Simulation summary

F1 Te1 Y1 [P63/mmc] | TASK | calculated bandgap: 1.47 eV
B2 Rh3 Y1 [P6/mmm] | SevenNet-0 (machine-learned potential) | mean atomic volume: 13.4 Å³/atom
Cd3 Mg1 Se3 Te1 [Pmm2], -0.5% (001) biaxial strain | GGA-PBEsol | mean atomic volume: 23.0 Å³/atom
C5H13Cl3N2Mg [P21] | DD-r²SCANH | calculated E_g (direct): 9.254 eV
B1 Ni4 Si1 [P4/mmm] | HSE06 hybrid DFT | formation energy: -0.26 eV atom⁻¹
S2 Se2 Sn3 Te2 [P3m1] | HSE06+D3(BJ) (remark: doubtful: it includes the strain energy of another functional's geometry) | formation energy: -0.32 eV atom⁻¹
TaIr7 [Fm-3m] | PET-OMat-S (machine-learned potential) | formation energy: -0.31 eV atom⁻¹
Co4 Ti3 V1 [P4/mmm] | SevenNet-l3i5 (machine-learned potential) (remark: doubtful: it relaxed to a cell whose proportions differ from the given one's by over 8%) | mean atomic volume: 12.9 Å³/atom
Ba1 La1 Mn2 S5 [P4/mmm], 4 GPa | HSE06 hybrid DFT | calculated bandgap: 0.00 eV
F6 Mg1 V1 [C2/m], C2/m configuration, 100% heteroatomic pairs | GGA-PBEsol | DOS near E_F (about ±0.4 eV): 0.509 states/eV per atom | electron spin polarization in an energy window around E_F: 99.80 % | maximum atom-resolved spin moment: 0.833 μB
Co1 Ir6 Ru1 [P4/mmm], 2.5 GPa | r2SCAN meta-GGA | DOS near E_F (about ±0.2 eV): 1.075 states/eV per atom
Fe5 Ga4 Mn1 [P4/mmm] | GGA-PBEsol | formation energy: -0.10 eV atom⁻¹
Ag8 Ni1 [I4/mmm] | MACE-MPA-0 (machine-learned potential) (remark: without LO-TO splitting) | ω_max(Γ): 148 cm-1
AlNb2Mo [Fm-3m] | rMS-RPBEl | DOS near E_F (about ±0.2 eV): 1.064 states/eV per atom | avg. Fermi velocity v_F: 3.013 10⁵ m/s | relative energy vs. the Immm polymorph: 50.12 meV/atom
As1 Cs1 P2 Zn4 [P4/mmm] | r2SCAN meta-GGA | mean atomic volume: 22.0 Å³/atom
C1 N3 V1 Zr3 [P4/mmm] | GGA-PBEsol (remark: not the ground state; without LO-TO splitting) | ω_max(Γ): 589 cm-1
Hg2 Pb1 S3 [Cc], at the lattice parameters of CdHg2S3 | GGA-PBEsol | calculated E_g (direct): 1.466 eV
Sc2InGaN4 [Ima2], at 2.5 GPa | PET-MAD-S 1.6+D3(BJ) (machine-learned potential) | mean atomic volume: 13.6 Å³/atom
CaIn2O4 [Fd-3m] | DFT-LDA | mean atomic volume: 13.8 Å³/atom
L12 TiPt3 [Pm-3m], -1% uniaxial strain along [110] | r2SCAN meta-GGA | density: 17.46 g/cc | mean nearest-neighbor separation: 2.747 angstrom | shortest Pt–X distance (X in the first shell): 2.747 angstrom | longest Pt–X distance (X = first-shell neighbor): 2.778 angstrom | average lateral strain: 0.296 %
PbAl2O4 [P21/m] | SevenNet-l3i5+D3(BJ) (machine-learned potential) | mean atomic volume: 11.7 Å³/atom; vs measured: PbAl2O4 (P1): volume = 14.14 Å³/atom (diffraction)
C20H18N4 [P-1] | HSE06+D3(BJ) (remark: doubtful: the cell isn't fully relaxed) | calculated bandgap: 2.89 eV
Sr4Ni3Sb [Pmm2] | r²SCAN+rVV10 | DOS near E_F (about ±0.2 eV): 0.570 states/eV per atom
Hf3 Nb3 Pt2 [Pmm2] | PET-OMAD-S (machine-learned potential) | mean atomic volume: 17.9 Å³/atom